Simulation summary

Experiment gives undoped TiO2 (rutile, P42/mnm) a band gap of 3.1 eV (bulk). MS0 gives Re substituting for Ti in rutile TiO2 (space group P42/mnm) (1 in 16) a calculated largest spacing between adjacent energy levels near the Fermi level of 1.089 eV and a calculated HOMO-LUMO gap of 0.532 eV.
PET-MAD-S 1.6 (machine-learned potential) gives AuAg5Ge2 (space group Amm2, No. 38) a compression modulus of 97 GPa.
HSE06+D3 gives a sheet of Sn2S3Se (space group P-1) (1 layer) a calculated lowest direct bandgap of 2.196 eV.
SCAN predicts that SnCd2GeP2As2 (space group C2, No. 5) has an average electron effective mass of 0.03 m_0.
DFT (PBEsol) predicts that Ti2GeO6 (space group P4_2/mnm, No. 136) has a mean atomic volume of 10.1 Å³/atom.
DFT (PBEsol) predicts that GaNi2Hf2(101) (space group P4/mbm, No. 127) (11.8 Å film) has a surface formation energy of 2.21 J/m².
PET-OMat-S (machine-learned potential) predicts that Pt2Mo(110) (space group Immm, No. 71) (13.5 Å film) has a surface formation energy of 1.86 J/m².
r2SCAN meta-GGA gives the point defect Pt_Rh in BiRhSe (space group P2_13, No. 198) (1 in 8) an a-axis lattice constant of 6.364 Å, an average distance from the dopant site to its 6 nearest neighbors of 2.679 Å and a relative change in mean atomic volume of 1.107 %.
When Pt2Ta (Cmcm) is measured, the volume is 15.90 Å³/atom (diffraction). DFT (PBEsol) gives Pt2Ta (space group Cmcm, No. 63) a mean atomic volume of 15.9 Å³/atom.
HSE06 hybrid DFT gives P substituting for N (next to 1 Ga, 2 Ge and 1 Zn) in Zn3Ga2Ge3N8 (space group P-4) (1 in 16) (remark: doubtful: it includes the strain energy of another functional's geometry) a ΔE_sub of 1.92 eV.
r2SCAN meta-GGA predicts that the point defect Ru_Fe (site 1 of 3) in Ga3Fe5 (space group Cmmm, No. 65) (10% Ru) has a D(E) averaged from about 0.4 eV below to about 0.4 eV above EF of 0.529 states/eV per atom, a spin polarisation of the electronic states near the Fermi level of -33.86 %, a total magnetization of the cell of 23.84 μ_B and a highest spin moment of any atom of 2.783 μ_B.
r2SCAN meta-GGA gives Sr4O3F2 (space group C2/m, No. 12) an a-axis lattice constant of 12.28 Å, a cell parameter along the b axis of 3.632 Å, a c-axis length of 9.286 Å, a density of 4.233 g cm⁻³, a mean nearest-neighbour distance of 2.487 Å and a cell angle beta (conventional cell) of 124.2 degrees.
r2SCAN meta-GGA gives Fe13Co2Ir (space group P4/mmm) a density of 9.090 g cm⁻³, a mean nearest-neighbour distance of 2.470 Å, an a-axis lattice constant of 5.742 Å, a c-axis length of 5.740 Å, a mean separation ⟨d⟩ between iridium and its 8 closest neighbors of 2.519 Å and a mean separation ⟨d⟩ between cobalt and its 8 closest neighbors of 2.486 Å.
DFT (PBEsol) predicts that SnScY (space group P4/nmm, No. 129) has a mean atomic volume of 25.6 Å³/atom.
DD-r2SCANH gives a neutral O vacancy (3-fold site) in Zr3PbO8 (space group I-42m) (24-atom cell) a calculated largest spacing between adjacent energy levels near the Fermi level of 2.778 eV and a calculated HOMO-LUMO gap of 2.778 eV.
r2SCAN meta-GGA gives the point defect Fe_Pt (14-fold site) in Ni4Pt3Ge4 (space group P3m1, No. 156) (1 in 9) a D(E) averaged from about 0.4 eV below to about 0.4 eV above EF of 0.448 states/eV per atom, a spin polarisation of the electronic states near the Fermi level of 0.20 % and a highest spin moment of any atom of 2.551 μ_B.
r2SCAN meta-GGA gives ScRbGeCl6(11-20) (space group P312, No. 149) (6.7 Å film) a mean nearest-neighbour distance of 2.466 Å, a film thickness (nucleus to nucleus) of 5.976 Å and a smallest interatomic separation of 2.250 Å.
DFT-LDA predicts that Sn4AuNi2(11-20) (space group R-3m, No. 166) (10.5 Å film) (remark: doubtful: it includes the strain energy of another functional's geometry) has a surface formation energy of 1.06 J/m².
r2SCAN+SOC predicts that a neutral Ir-on-Mg antisite in Mg3Y3IrCuZn (space group P3) (27-atom cell) has a D(E) averaged from about 0.4 eV below to about 0.4 eV above EF of 0.690 states/eV per atom.
r2SCAN meta-GGA gives the point defect As_Se in Al2MgSe4 (space group P-42m, No. 111) (1 in 16) a total magnetization of the cell of 1 μ_B and a highest spin moment of any atom of 0.417 μ_B.
DFT (PBEsol) gives TiMoCo6 (space group Pmm2) a D(E) averaged from about 0.4 eV below to about 0.4 eV above EF of 1.286 states/eV per atom, a spin polarisation of the electronic states near the Fermi level of -5.51 % and a highest spin moment of any atom of 0.493 μ_B.
r2SCAN meta-GGA predicts that V3S4 (trivanadium tetrasulfide) (space group C2/m, No. 12) (remark: doubtful: the run may have ended in a false, metastable or unconverged electronic or spin state) has a ΔEf of -1.22 eV/atom.
DFT (PBEsol) predicts that Zn2Si2P3Sb (space group C2, No. 5) has a compression modulus of 81 GPa.
DFT-LDA predicts that D019 Ir3Mo(10-10) (9.5 Å film) (remark: doubtful: it includes the strain energy of another functional's geometry) has a surface formation energy of 3.75 J/m².
DFT (PBEsol) gives the point defect Na_Li (site 2 of 2) in GaLi3Cs2O4 (space group Ibam, No. 72) (1 in 12) a ΔE_sub of 1.20 eV.
DFT-LDA predicts that the point defect As_Se (site 2 of 2) in a sheet of Mo2SSe2Te (1 in 12) has a calculated largest spacing between adjacent energy levels near the Fermi level of 1.249 eV and a calculated HOMO-LUMO gap of 0.000 eV.
HSE06 hybrid DFT gives the point defect Ti_i[0] in Sn2PtTi6 (space group P-62m, No. 189) (27-atom cell) a D(E) averaged from about 0.4 eV below to about 0.4 eV above EF of 0.680 states/eV per atom.
HSE06 hybrid DFT gives CdMgSSe (space group Cm, No. 8) a calculated lowest direct bandgap of 2.599 eV and a directionally averaged hole effective mass (harmonic mean) of 0.629 m_0.
DFT (PBEsol) predicts that the point defect Bi_Nb in MAX-phase niobium gallium carbide (1 in 16) has a D(E) averaged from about 0.4 eV below to about 0.4 eV above EF of 0.426 states/eV per atom.
MS-B86bl gives Zn4SbPN6 (space group Cm, No. 8) a mean atomic volume of 11.9 Å³/atom.
r2SCAN meta-GGA gives Cu3Au4(100) (space group I4/mmm, No. 139) (5.8 Å film) (remark: doubtful) a D(E) averaged from about 0.2 eV below to about 0.2 eV above EF of 0.241 states/eV per atom.
DFT (PBEsol) predicts that the point defect W_Pu in PuSb (plutonium monoantimonide) (space group Fm-3m, No. 225) (12.5% W) has a D(E) averaged from about 0.4 eV below to about 0.4 eV above EF of 3.238 states/eV per atom, a spin polarisation of the electronic states near the Fermi level of 88.96 %, a total magnetization of the cell of 36.93 μ_B and a highest spin moment of any atom of 5.182 μ_B.